cubic perovskite LaTiO3 / DFT (PBE) / a-axis lattice constant: 3.955 Å / calculated density: 6.301 g/cm³ / mean NN distance: 2.141 Å / mean bond length at the Ti site for 6-fold coordination: 1.978 Å; vs lab value: a = 3.92 Å (diffraction)
monoclinic Mg5Zn (space group P2/m), silver replacing zinc (AgZn), 1 out of 4 / DFT (PBEsol) / a-axis lattice constant: 5.347 Å / cell length b: 3.174 Å / lattice parameter c: 14.68 Å / mean dopant–neighbour distance over the 12 closest atoms: 3.012 Å / ΔV/V (per-atom volumes): -0.141 %
orthorhombic Zn3WN4 (space group Pmn2_1) / DFT (PBEsol) / a-axis lattice constant: 6.496 Å / cell length b: 5.620 Å / lattice parameter c: 5.306 Å / calculated density: 7.475 g/cm³ / mean NN distance: 1.929 Å / mean bond length at the W site for 4-fold coordination: 1.878 Å; vs lab value: a = 6.56, b = 5.681, c = 5.324 Å (synchrotron powder XRD, on the paper's own axes)
rhombohedral Sb (space group R-3m), substitutional lead (PbSb), -1% equibiaxial strain parallel to (0001), Pb doping level 6.25% / DFT (PBEsol) / a-axis lattice constant: 4.281 Å / lattice parameter c: 11.22 Å / mean dopant–neighbour distance over the 6 closest atoms: 3.128 Å / ΔV/V (per-atom volumes): 0.470 %
tetragonal Cu2InGaS4 (space group I-4), zinc replacing copper (ZnCu) (site 1 of 2), 1 out of 8 / DFT (PBE) / a-axis lattice constant: 5.508 Å / lattice parameter c: 11.09 Å / mean dopant–neighbour distance over the 4 closest atoms: 2.390 Å / ΔV/V (per-atom volumes): 1.904 %
thiospinel CuCr4FeS8, phosphorus replacing sulfur (PS) (next to 3 Cr and 1 Cu), P doping level: 12.5% / DFT (PBEsol) (remark: not the ground state) / a-axis lattice constant: 9.703 Å / mean dopant–neighbour distance over the 4 closest atoms: 2.292 Å / ΔV/V (per-atom volumes): -0.441 %
Ga3AlN2P2 (space group Cm) / DFT (r2SCAN) / a-axis lattice constant: 11.60 Å / cell length b: 3.516 Å / lattice parameter c: 6.102 Å
orthorhombic InAlPAs (space group Pmm2) / DFT (PBE) / a-axis lattice constant: 4.107 Å / cell length b: 4.137 Å / lattice parameter c: 5.846 Å
trigonal SrGaAl2Si (space group P-3m1) / DFT (PBE) / a-axis lattice constant: 4.185 Å / lattice parameter c: 15.52 Å / calculated density: 3.377 g/cm³ / mean NN distance: 2.701 Å / separation of the closest pair of atoms: 2.561 Å
TiSn2Se6 (space group R-3) / PBE+D3(BJ) / a-axis lattice constant: 6.586 Å / lattice parameter c: 17.24 Å / calculated density: 5.841 g/cm³ / mean NN distance: 2.617 Å / mean interlayer spacing ⟨d⟩: 5.745 Å
monoclinic Cu4InGa3O8 (space group P2/m), palladium replacing copper (PdCu) (site 2 of 2), Pd doping level: 12.5% / DFT (r2SCAN) / a-axis lattice constant: 5.295 Å / cell length b: 3.039 Å / lattice parameter c: 11.58 Å / mean dopant–neighbour distance over the 2 closest atoms: 1.997 Å / ΔV/V (per-atom volumes): 0.622 %
CuPt-ordered InP0.5As0.5 / DFT (PBEsol) / a-axis lattice constant: 4.222 Å / lattice parameter c: 20.70 Å
rhombohedral Cs2CdSe2O6 (space group R-3m) / DFT (PBEsol) / a-axis lattice constant: 5.825 Å / lattice parameter c: 20.70 Å; vs lab value: a = 5.825, c = 20.801 Å (298 K, diffraction)
tetragonal Ba3TiO5 (space group I4/mcm) / DFT (LDA) / a-axis lattice constant: 7.121 Å / lattice parameter c: 11.72 Å
SrH4O3 (space group Pmc21), Y substituting for Sr, 1 in 4 / PBE+D3(BJ) / a-axis lattice constant: 3.627 Å / cell length b: 6.084 Å / lattice parameter c: 6.730 Å / mean dopant–neighbour distance over the 20 closest atoms: 2.774 Å / ΔV/V (per-atom volumes): -0.571 %
monoclinic ZrNb2CN2 (space group C2/m) / DFT (r2SCAN) / a-axis lattice constant: 5.533 Å / cell length b: 9.500 Å / lattice parameter c: 3.199 Å